## intermetallic Hf₃Rh₂PdAl₃ (P-62m), (10-10) facet, film thickness 6.2 Å
HSE06 hybrid DFT results
computed bandgap energy: 0.00 eV

## strontium magnesium gallium germanide (SrMgGaGe₂) (I-4m2), (100) facet, film thickness 4.3 Å
HSE06 hybrid DFT results
computed bandgap energy: 0.00 eV

## intermetallic In₉Sn₂Bi (P4/mmm), neutral Bi antisite on the Sn site, supercell of 24 atoms
HSE06 hybrid DFT results
remark: doubtful: the cells may differ in a second way, such as a distortion that only some of them made, so their differences needn't come from the stated change
density of states within about 0.4 eV of the Fermi energy: 0.441 states/eV per atom

## La₂AsBi (R-3m)
r²SCAN+SOC results
remark: doubtful: the average over energy may be far from the value at the Fermi level itself, and can even change the other way
density of states within about 0.4 eV of the Fermi energy: 0.189 states/eV per atom

## intermetallic PdCu₅Ag₃ (Imm2)
r2SCAN meta-GGA results
mean atomic volume: 13.9 Å3/atom

## intermetallic Mg₂HfIn (P4/mmm), neutral Mg monovacancy, 32-atom host supercell, chemical potentials taken from the elemental phases
r²SCAN+D3(BJ) results
remark: doubtful: it includes the strain energy of another functional's geometry
defect formation energy: 1.75 eV

## HfZr₂S₄Se₂ (P3m1), La-on-Hf substitution, 1 of 4 replaced
MS0 results
remark: doubtful: it includes the strain energy of another functional's geometry
substitution energy: 0.83 eV

## intermetallic Rh₅Co (P-3m1), (10-10) facet, film thickness 6.9 Å
r2SCAN meta-GGA results
remark: doubtful
density of states within about 0.2 eV of the Fermi energy: 1.348 states/eV per atom
spin polarisation near the Fermi level: -8.59 %
maximum site-projected spin moment: 2.199 μB

## intermetallic Ru₂CoCuAl₂ (P4/mmm), (110) facet, film thickness 8.2 Å
HSE06 hybrid DFT results
workfunction: 4.70 eV

## Y2Sc4Sn3O2 (I4/mmm), (101) surface, 12.8 Å film
HSE06 hybrid DFT results
computed bandgap energy: 0.00 eV

## intermetallic Ru₂Co₃Cu₅ (P-6m2)
r²SCAN-L results
density of states within about 0.4 eV of the Fermi energy: 0.770 states/eV per atom
spin polarisation near the Fermi level: -10.64 %
maximum site-projected spin moment: 1.558 μB

## intermetallic Nb₅Au (Cmmm), (100) facet, film thickness 6.9 Å
DFT-LDA results
workfunction: 4.74 eV

## intermetallic Au₄Ag₄Sn (I4/mmm), (110) facet, film thickness 6.3 Å
HSE12s results
computed bandgap energy: 0.00 eV

## SrI2 (R-3m), Se substituting for I (site 2 of 2), 1 in 16
DD-PBE0 results
computed width of the largest electronic gap close to EF: 2.990 eV
computed electronic gap between occupied and empty levels: 2.920 eV
net spin magnetisation per cell: 1 μB
maximum site-projected spin moment: 0.518 μB

## Al₇As₃Sb₄ (R3m), neutral Sb antisite on the As site (site 3 of 3), supercell of 42 atoms
HSE03 results
computed width of the largest electronic gap close to EF: 1.058 eV
computed electronic gap between occupied and empty levels: 1.058 eV

## intermetallic PdAu₄Ag₃ (I4/mmm), (100) facet, film thickness 10.1 Å
BEEF-vdW results
remark: doubtful: it includes the strain energy of another functional's geometry
surface energy: 0.88 J/m2

## VMo2NbSe8 (P-6m2), P substituting for Se (site 4 of 4), 1 in 24
r2SCAN meta-GGA results
maximum site-projected spin moment: 1.131 μB

## FeGaGe (Fddd), Sn substituting for Ge, 6.25% Sn
r2SCAN meta-GGA results
lattice constant a: 4.838 Å
b-axis length: 8.609 Å
unit-cell edge length c: 16.64 Å
doped-site bond distance d_avg, averaged over the 15 nearest neighbours: 2.963 Å
relative change in volume per atom: 1.203 %

## Be2Zn2STe3 (Pmm2)
HSE06 hybrid DFT results
computed bandgap energy: 2.33 eV

## scandium ruthenium gallium germanide (Sc₃RuGa₃Ge₂) (P31m)
r2SCAN meta-GGA results
density of states within about 0.4 eV of the Fermi energy: 0.263 states/eV per atom

## Ag2CdGeSe3Te (Amm2)
DFT (PBEsol) results
mean atomic volume: 27.1 Å3/atom

## In₃Al₃P₂As₄ (P3m1), Ge-on-P substitution (next to 4 Al), 1 of 6 replaced
r2SCAN meta-GGA results
remark: doubtful
substitution energy: 2.00 eV

## Fe3Si (Fm-3m)
DFT-LDA results
density of states within about 0.4 eV of the Fermi energy: 0.972 states/eV per atom
spin polarisation near the Fermi level: 20.03 %
maximum site-projected spin moment: 2.369 μB
experimental value: ordered moment 1.35 μB (DO3 ordered, for Fe, polarized neutron diffraction)

## Li4RuH6 (R-3c)
HSE06 hybrid DFT results
computed width of the largest electronic gap close to EF: 3.886 eV
computed electronic gap between occupied and empty levels: 3.886 eV